Calculated properties

CrPCl (P3m1), on the lattice of CrAsCl; DFT (LDA); net magnetization 0.67 μB/atom
L12-ordered Fe$_3$Pd; DFT-PBE; net magnetization 2.13 μB/atom
L12 CoNi$_3$ (Pm$\bar{3}$m); DFT-PBEsol; net magnetization 0.90 μB/atom; vs observed: CoNi3 (alloy, Fm-3m): saturation moment per atom = 0.9625 μB (magnetic induction)
V7Ni6C8 (P6/m); DFT-PBE; net magnetization 0.13 μB/atom
ordered Fe$_2$Sb$_{0.5}$As$_{0.5}$ (P4mm), -3.6% biaxial strain in the (110) plane; DFT-PBE; net magnetization 1.21 μB/atom
TiV$_2$NbO$_8$ (Cmm2), -3% uniaxial strain along [001], other dimensions held; AM05; net magnetization 0.24 μB/atom
CdMnSSe (Cm), -1.5% biaxial strain in the (001) plane; DFT-PBE; net magnetization 1.25 μB/atom
CrNiSb (P$\bar{6}$2m); DFT-PBEsol; net magnetization 1.04 μB/atom